Simulation summary

As measured, unstrained BaS3 (P21212) has a volume of 24.16 Å³/atom (diffraction). Within PBEsol, BaS3 in P-421m (-3% biaxial strain in the (110) plane) is found to have a volume per atom of 23 Å³/atom.